First-principles data

Crystal	Symmetry	Case	Method	Remark	Result	lab value
CdAg₂I₄	I-42m, tetragonal	-	DFT-PBEsol	-	orientationally averaged effective hole mass (harmonic average) 0.494 m0	-
Cd₃MgSe₄	P-43m, cubic	-	r²SCAN+D3(BJ)-ATM	-	orientationally averaged effective hole mass (harmonic average) 0.334 m0; ΔH_mix relative to CdSe (F-43m) and MgSe (F-43m) 1.843 meV atom⁻¹	-
HMgOF	Pmn2₁, orthorhombic	-	DFT (LDA)	doubtful	orientationally averaged effective hole mass (harmonic average) 2.173 m0	-
Mg₂GeO₄	Fddd, orthorhombic	-	DFT-PBEsol	-	orientationally averaged effective hole mass (harmonic average) 1.474 m0; G_VRH 53.04 GPa; Young's modulus (Voigt–Reuss–Hill average) 138.1 GPa; VRH Poisson's ratio 0.302; longitudinal sound velocity v_l (polycrystalline) 6.883 km s⁻¹	Mg2GeO4 (Pnma): longitudinal speed of sound 7.4 km/s (polycrystal, 98.3% dense, 293 K, ultrasonic); Mg2GeO4 (spinel, Fd-3m): shear modulus 110 GPa (single crystal, 298 K)
Ga₆Te₃SeS₂	Cm, monoclinic	-	r²SCAN+rVV10+SOC	-	orientationally averaged effective hole mass (harmonic average) 0.375 m0	-
Be3HgTe4	P-43m	-	DFT-r2SCAN	-	orientationally averaged effective hole mass (harmonic average) 0.276 m0; G_VRH 29.14 GPa; Young's modulus (Voigt–Reuss–Hill average) 74.11 GPa; c11 82.92 GPa; c12 39.62 GPa; c44 35.56 GPa	-
AlIn₃Sb₂As₂	Amm2, orthorhombic	-	LAK	-	orientationally averaged effective hole mass (harmonic average) 0.106 m0	-
Tl₃Cs₂I₅	C2/m, monoclinic	-	DFT-PBEsol	doubtful	orientationally averaged effective hole mass (harmonic average) 0.758 m0	-
Ga₄TeSeS₂	-	2D form	DFT-r2SCAN	-	orientationally averaged effective hole mass (harmonic average) 0.232 m0; frequency of the highest optical mode at Γ in the computed cell 340.1 cm^-1; mixing enthalpy ΔH_mix with respect to Ga₂SeS and Ga₂TeS in the same 2D structure 8.617 meV atom⁻¹	-
Zn₃Cd₃S₄Se₂	C2, monoclinic	-	r²SCAN+SOC	-	orientationally averaged effective hole mass (harmonic average) 0.367 m0	-
Mg2MnIBr5	Cm	-	rVV10	doubtful	orientationally averaged effective hole mass (harmonic average) 1.038 m0	-
BiGaPt₂Hf₂	I-42d, tetragonal	-	DFT (LDA)	-	orientationally averaged effective hole mass (harmonic average) 0.359 m0	-
Al7BSb8	Imm2	-	DFT-HSE06	-	orientationally averaged effective hole mass (harmonic average) 0.259 m0; ΔH_mix relative to AlSb (P42/mnm) and BSb (P42/mnm) 68.97 meV atom⁻¹	-
Ti₂ZrHfS₈	C2/m, monoclinic	-	rVV10	doubtful: the gap is so narrow that the bands may be inverted	orientationally averaged effective hole mass (harmonic average) 0.595 m0	-
Zn₃MgC₄N₈	R-3m, rhombohedral	-	DFT (LDA)	-	orientationally averaged effective hole mass (harmonic average) 0.720 m0; ΔH_mix relative to MgCN₂ (R-3m) and ZnCN₂ (R-3m) 1.106 meV atom⁻¹	-
MnCr2O8	P-3	-	HISS	-	orientationally averaged effective hole mass (harmonic average) 4.322 m0; largest single-site spin moment (m_max) 2.711 μ_B	-
Sr₂Ba₂LiB₃N₆	Fmmm, orthorhombic	-	AK13	-	orientationally averaged effective hole mass (harmonic average) 0.931 m0	-
TaSr₂BaN₃	Amm2, orthorhombic	-	DFT-r2SCAN	doubtful	orientationally averaged effective hole mass (harmonic average) 1.245 m0	-
Cs₄TeHI	I4mm, tetragonal	-	DFT-r2SCAN	-	orientationally averaged effective hole mass (harmonic average) 1.543 m0; G_VRH 4.96 GPa; Young's modulus (Voigt–Reuss–Hill average) 12.86 GPa; c11 18.31 GPa; c12 3.70 GPa	-
CdTlFBr₂	P2₁/m, monoclinic	-	rev-vdW-DF2	doubtful	orientationally averaged effective hole mass (harmonic average) 1.351 m0	-
ZnSr₂AsSb	Cmc2₁, orthorhombic	-	WC	-	orientationally averaged effective hole mass (harmonic average) 0.169 m0	-
LuOBr	R-3m, rhombohedral	-	r²SCAN+D4	-	orientationally averaged effective hole mass (harmonic average) 1.846 m0	-
Ge₂Bi₂Se₅	P-3m1, trigonal	-	rSCAN	-	orientationally averaged effective hole mass (harmonic average) 0.240 m0	-
CrMg₂SrN₄	Pmn2₁, orthorhombic	-	DFT-PBEsol	-	orientationally averaged effective hole mass (harmonic average) 1.840 m0; G_VRH 41.37 GPa; Young's modulus (Voigt–Reuss–Hill average) 110.1 GPa; VRH Poisson's ratio 0.331; longitudinal sound velocity v_l (polycrystalline) 6.613 km s⁻¹	-